rev-vdW-DF2 predicts that β-divanadium pentoxide has a volume of 12 A^3/atom. Measurements on V2O5 (Pmmn) find a volume of 12.65 Å³/atom (diffraction).

PBEsol gives a neutral gallium vacancy (V_{Ga}) (site 4 of 5) in monoclinic AlGa₅As₅Sb [Pm] (supercell size: 24 atoms, reference: pure elements) (remark: doubtful) a formation enthalpy of 2.0 eV.

HSE06 predicts that Lu substituting for Sn in chalcopyrite ZnSnP2 [I-42d] (1 in 10) has a calculated widest gap in the density of states around EF of 1.785 eV and a calculated HOMO-LUMO gap of 0.000 eV. Experimentally, undoped ZnSnP2 (chalcopyrite, I-42d) has a band gap of 1.45 eV.

r²SCAN gives a (001) film of FeCoNi (about 11 Å thick (on the ordered crystal's own axes), with Mn for the outermost Fe) a DOS near EF (about ±0.2 eV) of 0.857 states/eV per atom and a largest single-site spin moment (m_max) of 3.944 μB.

TM gives monoclinic RhBiBr₆ [C2] a calculated Eg^dir of 1.559 eV.

PBEsol gives a (111)-oriented cubic Ni₆Y₂B surface [Fm3̄m] (4.5 Å slab) an electron work function of 3.4 eV.

r²SCAN predicts that monoclinic Ga₄Zn₄Y₃ [C2/m] has a cell parameter a of 8.012 Å, a unit-cell parameter b of 14.26 Å and a c-axis lattice parameter of 4.294 Å.

vdW-DF2 predicts that gallium on the silicon site (Ga_{Si}) in cubic RhLaSi [P2₁3] (1 of 8 replaced) (remark: doubtful: it includes the strain energy of another functional's geometry) has an energy of substitution of 0.6 eV.

PBEsol predicts that monoclinic Zr₂Hf₃C₂N₃ [Cm] has a DOS near EF (about ±0.4 eV) of 0.242 states/eV per atom.

PBEsol predicts that triclinic ordered Ge₆.₅Si₀.₅C [P1] has a calculated HOMO-LUMO gap of 0.000 eV.

PBEsol predicts that triclinic ordered AgInSe₁.₂₅S₀.₇₅ [P1] has a heat of formation of -0.4 eV atom⁻¹.

PBEsol predicts that tetragonal CuPt₂Ti [P4/mmm] has a C44 of 86.84 GPa.

HSE06 gives In5AlN3As3 [Cm] a DOS near EF (about ±0.4 eV) of 0.035 states/eV per atom.

WC gives a neutral nitrogen vacancy (V_{N}) (next to 4 In) in orthorhombic ordered In₀.₇₅Al₀.₂₅N [Pmm2] (supercell size: 32 atoms, reference: pure elements) (remark: doubtful: it includes the strain energy of another functional's geometry) a formation enthalpy of 1.7 eV.

HSE12s predicts that monoclinic Ga₂In₄As₃Sb₃ [Pm] has a DOS near EF (about ±0.4 eV) of 0.039 states/eV per atom.

MACE-MPA-0 (machine-learned potential) gives monoclinic Ga₉Ag₂Mg₃ [C2/m] a heat of formation of -0.1 eV atom⁻¹.

PBEsol predicts that cobalt on the manganese site (Co_{Mn}) in full-Heusler Ru₂MnSb (1 of 8 replaced) has a DOS near EF (about ±0.4 eV) of 0.650 states/eV per atom, a spin polarization near the Fermi level of 63.66 %, a net spin magnetic moment per cell of 30.24 μB and a largest single-site spin moment (m_max) of 3.483 μB.

HSE03 gives a (100)-oriented tetragonal RhRuSrP₂ surface [I4̄m2] (5.9 Å slab) a DOS near EF (about ±0.2 eV) of 0.545 states/eV per atom.

r²SCAN+rVV10+SOC gives the (010) surface of Sc6As5Se [C2/m] (11.5 Å film) a DOS near EF (about ±0.2 eV) of 0.312 states/eV per atom.

PBEsol predicts that titanium on the zirconium site (Ti_{Zr}) in tetragonal AuZr₂Ge₂ [P4/mbm] (1 of 12 replaced) has a DOS near EF (about ±0.4 eV) of 0.436 states/eV per atom.

HSE06 gives Au substituting for Mg in Mg2Ag5Cu [Pbam] (1 in 8) a DOS near EF (about ±0.4 eV) of 0.237 states/eV per atom.

OFR2 predicts that Hf6Zr2Mn [P-62m] has a DOS near EF (about ±0.4 eV) of 1.142 states/eV per atom.

LDA predicts that a (112̄0)-oriented rhombohedral GaCdAsS surface [R3m] (8.1 Å slab) has an EA of 4.2 eV.

r²SCAN predicts that the (001) surface of YWN3 [C2/c] (11.6 Å film) has an EA of 3.8 eV.

r²SCAN predicts that a (0001)-oriented rhombohedral Fe₄Mn surface [R3̄m] (4.0 Å slab) has an electron work function of 3.7 eV.

PBEsol gives Au2AgAlTe4 [I-42m] a DOS near EF (about ±0.4 eV) of 0.512 states/eV per atom.

r²SCAN gives the (101̄1) facet of Gadox (gadolinium oxysulphide) (8.9 Å slab) a γ_surf of 1.7 J/m2.

DD-RSH-CAM predicts that silicon on the phosphorus site (Si_{P}) in monoclinic SrGeP₂O₈ [C2/m] (1 of 8 replaced) (remark: doubtful) has a calculated widest gap in the density of states around EF of 5.744 eV.

HSEsol gives a (110)-oriented film of Ni₂Sc₃Mg₂ (thickness: approx. 11 Å, indexing: ordered cell, substitution: Li for outermost Mg) a DOS near EF (about ±0.2 eV) of 0.511 states/eV per atom, a spin polarization near the Fermi level of -4.12 % and a largest single-site spin moment (m_max) of 0.603 μB.

HSE06+D3(BJ) gives VPt3S3Se5 [Cm] a largest single-site spin moment (m_max) of 1.320 μB.

LDA predicts that orthorhombic Cr₂V [Cmcm] (remark: doubtful: it includes the strain energy of another functional's geometry) has a heat of formation of -0.1 eV atom⁻¹.

HSE06 gives orthorhombic PdPtTi [Pnma] a DOS near EF (about ±0.4 eV) of 0.425 states/eV per atom.